Simulation summary

[HSE06@PBE] trigonal NaBiTeSe (space group #156), P3m1 order with 67% unlike pairs: computed bandgap energy = 1.41 eV
[GLLB-SC] rhombohedral NaGaO2 (space group #166): electron effective mass m* = 0.39 mₑ
[PBE] monoclinic HfZr3TiN5 (space group #8) (remark: doubtful: it includes the strain energy of another functional's geometry): enthalpy of formation = -1.75 eV/atom
[PBEsol] rhombohedral MgCdGeSiO6 (space group #146), -3% biaxial strain in the (0001) plane (remark: doubtful): orientationally averaged effective hole mass (harmonic average) = 1.633 mₑ
[PBE] tetragonal VTiC2 (space group #123): minimum optical phonon frequency ω_min at the Γ point (imaginary modes negative) = 278.2 cm⁻¹
[PBE+D3] Ca2SSe (space group P-6m2): average volume per atom = 29.9 Å3/atom
[PBE] B-Ta2O5: average volume per atom = 12.4 Å3/atom [measured: Ta2O5 (Pmmm): volume = 12.73 Å³/atom (diffraction)]
[MACE-MPA-0 (machine-learned potential)] diamond cubic Si (space group Fd-3m): empirical Vickers hardness estimate = 7.424 GPa, polycrystalline longitudinal elastic wave velocity v_l = 8.158 km/s, isotropic aggregate V_S = 4.641 km/s, θ_D from the mean sound velocity = 561.8 K [measured: Knoop hardness = 1150 kgf/mm² (diamond, 300 K), longitudinal speed of sound = 9 km/s (293 K), transverse speed of sound = 5420 m/s (average value), Debye temperature = 645 K (compiled low-temperature limit)]
[PBEsol] hexagonal LaH2F (space group #191), -2% uniaxial strain along [11-20]: unit-cell edge length a = 4.142 Å, length of lattice vector c = 4.616 Å, ρ = 3.924 g/cm^3, nearest-neighbor distance averaged over all atoms = 2.326 Å, shortest F nearest-neighbour distance = 2.308 Å, maximum first-shell F–neighbour separation r_max = 2.308 Å
[HSE06@PBE] monoclinic In2Al5PAs6 (space group #8), +1.8% shear strain between [100] and [010]: computed bandgap energy = 1.88 eV
[BLYP+D3(BJ)] orthorhombic Sr6CGeO2 (space group #44): average volume per atom = 23.6 Å3/atom
[PBE] PrNiGa (space group Pnma): average volume per atom = 19.5 Å3/atom
[r²SCAN] cubic Fe3Si (space group #221), on the lattice of Fe3Ge: D(E) averaged from about 0.2 eV below to about 0.2 eV above E_F = 0.410 states/eV per atom, mean carrier speed at the Fermi energy = 5.141 10⁵ m/s, near-E_F spin polarization = 1.49 %, largest local magnetic moment (spin contribution) = 2.712 μ_B [measured: unstrained Fe3Si (Fm-3m): ordered moment = 2.4 μB (for Fe)]
[PET-OMat-S+D3(BJ) (machine-learned potential)] orthorhombic Rb2CaSnIBr5 (space group #47): average volume per atom = 39.1 Å3/atom
[LDA] tetragonal Cr2Fe2C (space group #123), -2% uniaxial strain along [001] (remark: doubtful): computed bandgap energy = 0.00 eV
[PBEsol] Ta2W2MoN5 (space group C2), at 4 GPa: D(E) averaged from about 0.2 eV below to about 0.2 eV above E_F = 0.400 states/eV per atom
[r²SCAN] monoclinic GaAl (space group #8), +2.25% shear strain between [001] and [010]: D(E) averaged from about 0.2 eV below to about 0.2 eV above E_F = 0.362 states/eV per atom
[PET-OMat-S (machine-learned potential)] monoclinic Ta3Nb2Ru5 (space group #10): average volume per atom = 16.1 Å3/atom
[PBE] monoclinic Pt3NiGe2Si2 (space group #6), +3% biaxial strain in the (100) plane: D(E) averaged from about 0.2 eV below to about 0.2 eV above E_F = 0.366 states/eV per atom, E(ε) − E(0) = 14.19 meV/atom, half-trace of the in-plane stress tensor (compression negative) = 4.071 GPa
[PBE] ScGa2AlS6 (space group Cm), at 3 GPa: electron effective mass m* = 0.47 mₑ
[PBE+D3(BJ)] monoclinic Se5Te (space group #5), +1.5% biaxial strain in the (010) plane: average volume per atom = 26.1 Å3/atom
[SevenNet-0 (machine-learned potential)] monoclinic CdP4 (space group #14): average volume per atom = 20.9 Å3/atom [measured: volume = 20.67 Å³/atom (diffraction)]
[PET-MAD-S 1.6 (machine-learned potential)] tetragonal BaSrH4 (space group #123): c44 = 31.30 GPa, Poisson's ratio from the Hill-averaged bulk and shear moduli = 0.148, polycrystalline longitudinal elastic wave velocity v_l = 4.490 km/s, isotropic aggregate V_S = 2.887 km/s, θ_D from the mean sound velocity = 356.2 K
[PBE] orthorhombic TmEr2Mn13B2 (space group #65): average volume per atom = 13.3 Å3/atom